Simulation summary

compound & symmetry & case & functional & remark & result & expt. \\
\hline
NbRu$_{2}$Li & Fm-3m, #225 & - & DFT-LDA & - & average volume per atom 13.4 A^3/atom & - \\
MgCu$_{7}$S$_{5}$Se$_{3}$ & P3m1, #156 & biaxially strained by +1.5% in the (0001) plane, cell otherwise fixed & hybrid DFT (HSE06) & - & calculated band gap E$_{g}$ 0.00 eV & - \\
C$_{9}$H$_{5}$N & P-1, #2 & - & rVV10 & - & hole conductivity effective mass (directional harmonic mean) 2.864 m0 & - \\
In2Ti2O7 & C2/m & +2% biaxial strain in the (001) plane & B1WC & - & calculated minimum direct band gap 4.479 eV & - \\
PbGeSi$_{4}$N$_{8}$ & I-4, #82 & - & DFT (r2SCAN) & - & calculated band gap E$_{g}$ 2.24 eV & - \\
Nb$_{2}$ZnAl$_{3}$ & R-3m, #166 & - & DFT (PBEsol) & - & formation enthalpy -0.34 eV atom⁻¹ & - \\
MoNi9As2 & P4/mmm & - & MN12-L & - & density of states within about 0.4 eV of the Fermi energy 0.973 states/eV per atom & - \\
ZnSb$_{2}$O$_{6}$ & C2/m, #12 & - & HLE16 & doubtful & mean high-frequency relative permittivity 4.056; orientationally averaged refractive index in the long-wavelength limit 2.014 & - \\
WO$_{3}$ & P-42$_{1}$m, #113 & - & DFT (PBEsol) & - & formation enthalpy -2.21 eV atom⁻¹ & WO3 (yellow, P21/c): formation enthalpy -200.8 kcal/mol (298 K) \\
ZnSc$_{2}$CSn & P4/mmm, #123 & - & DFT (r2SCAN) & - & formation enthalpy -0.56 eV atom⁻¹ & - \\
Cu$_{8}$AgAu & P2/m, #10 & - & r²SCAN+SOC & - & formation enthalpy 0.07 eV atom⁻¹ & - \\
Tl$_{2}$Cu$_{3}$Se$_{4}$ & Fmmm, #69 & - & MACE-MPA-0 (machine-learned potential) & doubtful: it relaxed to a cell whose proportions differ from the given one's by over 8% & formation enthalpy -0.15 eV atom⁻¹ & - \\
Na$_{2}$Pt$_{4}$SeS$_{5}$ & Cm, #8 & - & r²SCANh & - & calculated minimum direct band gap 1.820 eV & - \\
TiCr$_{5}$Al$_{2}$ & P-4m2, #115 & - & OFR2 & - & average volume per atom 12.3 A^3/atom & - \\
Mg$_{2}$BeCd$_{3}$Te$_{6}$ & P3m1, #156 & - & DFT (PBEsol) & - & calculated band gap E$_{g}$ 1.11 eV & - \\
Sr$_{2}$NiTeO$_{6}$ & I4/m, #87 & - & hybrid DFT (HSE06) & not the ground state & calculated band gap E$_{g}$ 3.60 eV & Sr2NiTeO6 (C2/m): band gap 3.71 eV (powder, 298 K, diffuse reflectance) \\
ordered In$_{0.75}$Ga$_{0.25}$Te & - & 2D form, uniaxial Δa/a$_{0}$ = -1.5%, with a the shortest lattice vector & HSE06@PBE & - & calculated minimum direct band gap 2.114 eV & - \\
Na$_{2}$Cu$_{2}$CaBi$_{2}$ & R-3m, #166 & - & DFT (PBEsol) & - & formation enthalpy -0.28 eV atom⁻¹ & - \\
MnCoB$_{2}$ & Pmc2$_{1}$, #26 & at a pressure of 8 GPa & hybrid DFT (HSE06) & doubtful: the cell isn't fully relaxed & average volume per atom 8.3 A^3/atom & - \\
Y$_{3}$PdNiCuSi$_{3}$ & P-6, #174 & - & DFT (r2SCAN) & - & average volume per atom 17.7 A^3/atom & - \\
BaCo$_{3}$Ni$_{2}$ & P6/mmm, #191 & - & DFT (r2SCAN) & - & minimum optical phonon frequency ω$_{min}$ at the Γ point (imaginary modes negative) -91.19 cm⁻¹ & - \\
CsCdAs$_{3}$O$_{6}$ & R3, #146 & - & DFT (PBEsol) & - & volumetric mass density 4.296 g/cm³; average nearest-neighbor distance ⟨d$_{NN}$⟩ 1.907 Å; unit cell dimension a 9.737 Å; c lattice constant 7.995 Å; average As-site bond length (2 nearest neighbors) 1.765 Å & - \\
LaInHgS3 & Cmcm & +1% uniaxial strain along [100] & hybrid DFT (HSE06) & - & calculated minimum direct band gap 1.538 eV & - \\
K$_{4}$CdCl$_{6}$ & R-3c, #167 & biaxially strained by +3% in the (0001) plane, cell otherwise fixed & DFT (r2SCAN) & - & calculated minimum direct band gap 4.769 eV & - \\